NiTaP2 (space group #194) by HSE06 -> calculated band gap 0.00 eV
NaLiO2 (space group #187) by MACE-MPA-0 (machine-learned potential) -> volume per atom 12.0 Å³/atom
ZnTl2Se4 (space group I-4) by r²SCANh -> calculated band gap 1.05 eV
h-MgO (space group P63/mmc) by PBEsol -> volume per atom 11.1 Å³/atom [lab value: MgO (Fm-3m): volume = 9.35 Å³/atom (300 K, diffraction)]
Cs2PtS2 (space group Immm) by r²SCAN+SOC -> volume per atom 29.2 Å³/atom
CsRbAg2Se2 (space group #99) by OFR2 -> volume per atom 28.5 Å³/atom
YNaOS (space group #166), on the lattice of YAgOS by PBEsol -> minimum optical phonon frequency ω_min at the Γ point (imaginary modes negative) 110.3 cm^-1
WPt5 (space group P-62m), at 6 GPa by HSE12s -> volume per atom 14.7 Å³/atom
KLiZnO2 (space group #156) by WC -> calculated band gap 1.81 eV
Sr2TeBr2 (space group #166) by rVV10 -> elastic constant C13 13.61 GPa, elastic constant C33 23.45 GPa, elastic constant C44 9.48 GPa, Poisson's ratio (Voigt–Reuss–Hill average) 0.285
Mg3Zn4S5Se2 (space group #160) by r²SCAN -> electron band mass 0.21 m_e
MgVO3 (space group #63) by PBEsol+U -> maximum local spin moment 1.038 μ_B
GdIr2Ga2 (space group #139) by MACE-MPA-0 (machine-learned potential) -> volume per atom 18.2 Å³/atom
Ca2RhCuGa (space group #44) by HISS -> electronic DOS in a window of about ±0.2 eV centered on the Fermi energy 0.348 states/eV per atom
MgCd2BeTe4 (space group #6) by PBEsol -> electron band mass 0.12 m_e
NaIrF6 (space group #148) by r²SCAN (remark: doubtful: the cells may be in different spin or electronic states, so their differences needn't come from the stated change) -> maximum local spin moment 1.050 μ_B